DFT results

Ba2LaSbO6 [C2/m] was studied in PBEsol, where its static dielectric constant κ equals 23. Experimentally, Ba2LaSbO6 (R-3) has a static permittivity of 15.8 (polycrystal, resonant modes of a filled microwave cavity).
Within r2SCAN+rVV10, titanium zirconium tantalum selenide (TiZrTaSe6) [P3m1] (-0.75% biaxial strain in the (0001) plane) is found to have a lattice parameter a of 3.582 angstrom, a cell length c of 18.56 angstrom, a mass density of 6.392 g/cm3, a nearest-neighbor distance averaged over all atoms of 2.607 angstrom, a shortest Se–neighbor distance in the first coordination shell of 2.557 angstrom and a distance from selenium to the furthest atom in its first coordination sphere of 2.655 angstrom.
magnesium cadmium zinc telluride (Mg2Cd3ZnTe6) [C222] was studied in DD-RSH-CAM, where its calculated bandgap energy equals 2.5 eV.
Within DD-r2SCANH, Ga4AlP4As [Imm2] (+0.8% biaxial strain in the (010) plane) is found to have a calculated bandgap energy of 2.2 eV.
Within rVV10, Ba3Bi2Se6 [R-3m] (remark: without LO-TO splitting) is found to have a highest Γ-point phonon frequency of 170 cm^-1.
Cs2H2FCl3 [Fmm2] (-2.4% uniaxial strain along [100]) was studied in LDA, where its elastic strain energy equals 0.741 meV per atom and its longitudinal stress in uniaxial tension (+) or compression (−) equals -0.387 GPa.
Pt2Cu2InSn [I4mm] was studied in vdW-DF2, where its DOS near EF (about ±0.2 eV) equals 0.398 states/eV per atom.
CdHgMn2Te4 [P3m1] was studied in r2SCAN (remark: not the ground state), where its magnetic moment equals 1.2 μB per atom.
magnesium germanium diarsenide [I-42d] was studied in PET-OMAD-S (machine-learned potential), where its V/N equals 25 Å^3/atom.
Within HSE06, the In-Sn compound In4Sn [C2/m] (+1.5% biaxial strain in the (001) plane, other dimensions held) is found to have a calculated bandgap energy of 0.0 eV.
titanium niobium gallium arsenide (TiNbGa2As2) [P4mm] (on the lattice of TiNbSi2As2) was studied in PBEsol, where its lowest optical phonon frequency at Γ (imaginary shown as negative) equals 97.35 cm^-1.
Within PBEsol, Rb2SeBr4 [I4/mmm] is found to have a lowest optical phonon frequency at Γ (imaginary shown as negative) of 25.92 cm^-1, an average ε∞ of 3.454, a zero-frequency electronic refractive index (directional average) of 1.859 and an optical anisotropy Δn (ne − no) of -0.398.
Within PBEsol+D3, magnesium aluminum gallium oxide (Mg2AlGa3O8) [R-3m] (+4.5% shear strain between [11-20] and [1-100]) is found to have an elastic strain energy of 5.983 meV per atom and a σ_shear of 4.147 GPa.
Within r2SCAN+D3(BJ), In2SeS [Cm] (+1% uniaxial strain along [010]) is found to have a lattice parameter a of 11.61 angstrom, a length of lattice vector b of 4.065 angstrom, a mass density of 5.565 g/cm3, a nearest-neighbor distance averaged over all atoms of 2.590 angstrom, a shortest Se–neighbor distance in the first coordination shell of 2.663 angstrom and a mean lateral strain ε_lat of -0.478 %.
Cd2MgZn3Se6 [P1] (on the lattice of Cd2MgZn3S6) was studied in r2SCAN, where its lowest optical phonon frequency at Γ (imaginary shown as negative) equals 19.62 cm^-1, its average ε∞ equals 5.973 and its zero-frequency electronic refractive index (directional average) equals 2.444.
the W-Mo-Rh compound WMoRh2 [I4/mmm] was studied in PBEsol, where its V/N equals 14 Å^3/atom.